Cu2P2O7 (P2_1/m)
functional: r2SCAN+rVV10
mean atomic volume: 11 Å³ per atom
observed: Cu2P2O7 (C2/m): volume = 10.91 Å³/atom (diffraction)

MgAl3GeN5 (Pc)
functional: r²SCAN
ΔEf: -1.3 eV per atom

BaCu2O3 (P4_12_12)
functional: r2SCAN+U
ΔEf: -1.5 eV per atom

Zn3WO5 (P-62c)
functional: r²SCAN
total magnetic moment per atom: 0.0 μB per atom

AuTiS2 (R-3m)
functional: r2SCAN+rVV10
total magnetic moment per atom: 0.0 μB per atom

rock-salt CaTe
functional: r2SCAN+rVV10
crystal density: 4.36 g/cc
E_coh per atom: 4.29 eV per atom
observed: density = 4.33 g/cm³ (B1), cohesive energy = 662 kJ/mol (heats of formation)

BaAl2S4 (I422)
functional: r²SCAN
ΔEf: -1.7 eV per atom

Mg5N2Te2 (Imma)
functional: r2SCAN+rVV10
ΔEf: -0.9 eV per atom